Simulation summary

compound & space group & system & functional & remark & result & measured \\
\hline
alpha-tin selenide & Pnma, no. 62 & cell and ions relaxed in r2SCAN+rVV10 & DD-r²SCANH with spin-orbit coupling & - & calculated E$_{g}$ 1.1 eV & band gap = 0.9 eV (approximate) \\
brown phase BaNd2CuO5 & - & - & revPBE & - & static relative permittivity 30 & static permittivity = 17.6 (ceramic, microwave frequency (GHz)) \\
AgBiP2S6 & P-1 & - & r2SCAN & it relaxed far from the starting structure & calculated E$_{g}$ 1.4 eV & band gap = 1.7 eV (powder, 295 K, diffuse reflectance) \\
anti-CdI2-type tantalum hemicarbide & - & - & HSE06 & - & a-axis lattice constant 3.106 Å; lattice constant c 4.931 Å & a = 3.104, c = 4.939 Å (anti-CdI2 type, neutron powder diffraction) \\
cobalt(II,III) oxide (Co$_{3}$O$_{4}$) & Fd$\bar{3}$m, no. 227 & - & revPBE & - & ω$_{max}$(Γ) with LO-TO splitting 608 cm-1 & - \\
zinc-blende cadmium telluride & F$\bar{4}$3m, no. 216 & - & LDA & - & static relative permittivity 12 & static permittivity = 10.2 (zincblende, 300 K) \\
CrB-type scandium monosilicide & - & - & r²SCAN+rVV10 & - & cohesive energy per atom 5.41 eV atom⁻¹ & - \\
delafossite cuprous ferrite & - & - & r²SCAN+U & - & a-axis lattice constant 3.040 Å; lattice constant c 17.134 Å & a = 3.04, c = 17.17 Å (3-layer polytype, powder) \\